Computed values

r2SCAN meta-GGA predicts that tetragonal MgHgCd2S4 [I-42m] has a shear modulus of 17 GPa and a Young's modulus of 47 GPa.

r2SCAN meta-GGA gives MgCoZn [Imma] a net moment of 0.00 μB/atom.

HSE06 hybrid DFT predicts that beta-AgVO3 [Cm] has a volume of 13.9 Å³/atom. As measured, AgVO3 (C2/c) has a volume of 14.08 Å³/atom (diffraction).

r2SCAN meta-GGA predicts that tetragonal Y4In2O [I4/mmm] has a net moment of 0.00 μB/atom.

r2SCAN, for the best-conducting or the mean polarisation predicts that LiTiO2 [Fd-3m] (remark: above a zero of ε1 at 0.38 eV that is too damped to count) has an energy of the lowest plasmon for the best-conducting or the mean polarisation of 2.18 eV.

HSE06 hybrid DFT predicts that DyAlO3 [Pnma] (remark: 4f levels left out) has a calculated band gap of 7.46 eV.

HSE06 hybrid DFT predicts that theta-Al2O3 has a lattice thermal conductivity in its best direction at 300 K by the Boltzmann equation in HSE06 of 48.76 W/(m K).

G0W0@r2SCAN predicts that tetragonal Ti4VN4 [I4/m] has a lifetime of electrons at 2 eV by G0W0 of 4.6 fs, an inelastic mean free path of electrons at 2 eV by G0W0 of 0.8 nm, an inelastic mean free path of electrons at 5 eV by G0W0 of 0.3 nm, a lifetime of holes at 2 eV by G0W0 of 4.8 fs and an inelastic mean free path of holes at 2 eV by G0W0 of 1.35 nm.

DFT (PBEsol) gives orthorhombic UMoC2 [Pnma] a mean linear thermal expansion at 300 K in the full quasi-harmonic approximation by PBEsol of 4.9 10⁻⁶/K and a share of the positive part of the expansion at 300 K that modes with a negative Grüneisen parameter cancel, by PBEsol of 0.00 %. In the lab, UMoC2 (Pnma) shows a linear thermal expansion coefficient of 8.6 10⁻⁶/K (neutron diffraction).

r2SCAN+DMFT at 600 K with a fixed double counting gives monoclinic ZrFe3Si2 [C2/m] a resistivity's change with a tenth of the assumed scattering rate of 11 % and a paramagnet's electronic thermal conductivity at 600 K by DMFT of 8.4 W/(m K).

r2SCAN meta-GGA gives rhombohedral Mg4Zr3 [R-3m] a calculated band gap of 0.00 eV.

r2SCAN meta-GGA predicts that monoclinic Bi5O7(NO3) [P21/c] has a bulk modulus of 35 GPa.

BSE on r2SCAN gives beta-V2O5 a linear dichroism of the O K edge of 5.57 Mb and a depth of the O K edge's first peak under the conduction band by the Bethe-Salpeter equation of 0.6 eV.

r2SCAN+rVV10 gives RbAg3Te2 [C2/m] a calculated band gap of 0.58 eV.

Boltzmann equation in r2SCAN+U, with V's mass set to 24.3 predicts that tetragonal Mg4VO5 [I4/m] (temperature: 300, grain: 20, mass of: V, mass: 24.3) has a mean width of the phonons, as a share of their frequency, at 300 K by the Boltzmann equation in r2SCAN+U, with one element's mass changed of 0.60 %, a share of the lattice thermal conductivity that is tunnelling between modes at 300 K by the Boltzmann equation in r2SCAN+U, with one element's mass changed of 1.98 %, a share of the heat-carrying phonons' scattering that is by four-phonon collisions at 300 K by the Boltzmann equation in r2SCAN+U, with one element's mass changed of 8.1 % and a free path beyond which half of the heat is carried at 300 K by the Boltzmann equation in r2SCAN+U, with one element's mass changed of 57.1 nm.

r2SCAN+rVV10 gives the (010) face of triclinic Sr14Nb6O29 [P1] a surface energy of 1.12 J/m2.

HSE06 hybrid DFT predicts that orthorhombic Sr2BiO4 [Pbam] has a calculated band gap of 0.00 eV.

r2SCAN+rVV10 predicts that the (001) face of tetragonal ThOTe [P4/nmm] has a surface energy of 0.28 J/m2.

DD-RSH-CAM with spin-orbit coupling predicts that InGeO3 [P-31m] has a calculated excess of the least direct gap over the band gap by DD-RSH-CAM of 0.28 eV.

phonons at Γ and the response to a field (r2SCAN+rVV10) predicts that tetragonal AgCd2AlTe4 [I-42m] has a static permittivity, as AMSET was given it of 10.1 and a polar phonon's effective energy of 20 meV.

r2SCAN meta-GGA predicts that trigonal CsPbLaF6 [P3] has a bulk modulus of 54 GPa.

r2SCAN+rVV10 predicts that In4Bi3As [P-43m] has a density of 6.85 g/cm³, an energy above competing phases of 30 meV/atom, a cohesive energy of 2.75 eV/atom and a states at Fermi level of 0.02 per eV per atom.

Boltzmann equation in r2SCAN predicts that Ta3O2 [Aem2] (remark: without scattering by electrons; metallic, and in good metals electrons carry most of the heat; the lattice part leaves out scattering by electrons, so may be too high) has a ratio of the best direction's lattice thermal conductivity to the worst's at 300 K by the Boltzmann equation in r2SCAN of 1.74, a lattice thermal conductivity in its worst direction at 300 K by the Boltzmann equation in r2SCAN of 7.83 W/(m K), a mean lattice thermal conductivity at 300 K by the Boltzmann equation in r2SCAN of 10.24 W/(m K) and a mean lattice thermal conductivity in r2SCAN at 300 K in grains of 20 nm of 2.83 W/(m K).

r2SCAN with the gap of HSE06, with independent particles gives orthorhombic MgSnAsP [I212121] a film's extinction coefficient k at 365 nm of 1.01 and a film's refractive index n at 365 nm of 3.40.